Calculated properties

- AlGaMn (Amm2, no. 38): r²SCAN average volume per atom 16.3 Å³/atom
- Ga$_3$Ru$_4$W (R-3m, no. 166): r²SCAN average volume per atom 13.8 Å³/atom
- Nd$_4$AsTe$_3$ (Cmmm, no. 65): r2SCAN+rVV10 average volume per atom 30.7 Å³/atom
- Ti$_6$C$_2$N (C2/m, no. 12): r²SCAN average volume per atom 12.9 Å³/atom
- Lu$_2$C$_3$N$_6$ (R-3c, no. 167): HSE average volume per atom 15.4 Å³/atom [measured: volume 15.13 Å³/atom (293 K, diffraction)]
- Ag$_2$Mg$_7$ (C2/m, no. 12): r²SCAN average volume per atom 19.9 Å³/atom
- Hf$_3$GaN$_2$ (P6$_3$/mmc, no. 194): r²SCAN average volume per atom 14.1 Å³/atom
- CuRh$_5$Mg$_6$ (Immm, no. 71): r²SCAN average volume per atom 14.8 Å³/atom
- BaTe3O7 (P21/c): HSE average volume per atom 16.9 Å³/atom [measured: volume 16.41 Å³/atom (293 K, diffraction)]
- In$_2$Pt$_8$P (P4/mmm, no. 123): r²SCAN average volume per atom 15.9 Å³/atom
- Sc2C (P-3m1): r²SCAN average volume per atom 18.0 Å³/atom
- Ru2SeS3 (P21): r2SCAN+rVV10 average volume per atom 15.5 Å³/atom
- Fe$_9$Lu$_2$Tm (R-3m, no. 166): r²SCAN average volume per atom 15.1 Å³/atom
- ordered Zr$_{0.5}$Ti$_{0.5}$W$_2$ (F-43m, no. 216): r²SCAN average volume per atom 17.9 Å³/atom
- Mo$_2$ScKO$_8$ (P-3m1, no. 164): r2SCAN+rVV10 average volume per atom 16.9 Å³/atom
- Bi$_2$O$_6$C$_4$ (C2/m, no. 12): rev-vdW-DF2 average volume per atom 13.1 Å³/atom
- InOF (Fddd, no. 70): r²SCAN average volume per atom 12.6 Å³/atom [measured: volume 12.48 Å³/atom (diffraction)]
- MgLi$_4$ (R-3m, no. 166): r²SCAN average volume per atom 21.1 Å³/atom
- α-CsHF$_2$: rev-vdW-DF2 average volume per atom 18.3 Å³/atom
- TiLiNa$_2$F$_6$ (P2$_1$/c, no. 14): r2SCAN+U average volume per atom 11.4 Å³/atom
- LiGe2N3 (Cmc21): HSE average volume per atom 11.0 Å³/atom
- V$_2$HfO$_6$ (C2/m, no. 12): HSE average volume per atom 13.6 Å³/atom
- Mg3HgO4 (Pm-3m): r2SCAN+rVV10 average volume per atom 11.1 Å³/atom
- HgAg$_2$SiSe$_3$S (Pmn2$_1$, no. 31): HSE average volume per atom 25.2 Å³/atom
- ZnAlON (P3m1): r2SCAN+rVV10 average volume per atom 10.9 Å³/atom
- Sn$_3$Cu$_2$Ca$_2$ (Cmcm, no. 63): r²SCAN average volume per atom 23.1 Å³/atom
- Al$_4$CaO$_7$ (C2/c, no. 15): HSE average volume per atom 12.4 Å³/atom [measured: volume 12.43 Å³/atom (diffraction)]
- columbite Nb$_2$CaO$_6$: HSE average volume per atom 12.6 Å³/atom [measured: volume 12.41 Å³/atom (diffraction)]
- Ti8O2N3 (C2/m): r²SCAN average volume per atom 11.4 Å³/atom
- Al$_2$ScGe (I4/mmm, no. 139): r²SCAN average volume per atom 17.3 Å³/atom
- Nb$_2$LaBaO$_6$ (Cmmm, no. 65): r²SCAN average volume per atom 13.6 Å³/atom
- quadruple perovskite Mn$_4$Cu$_3$TmO$_{12}$ (Im-3, no. 204): r²SCAN average volume per atom 9.4 Å³/atom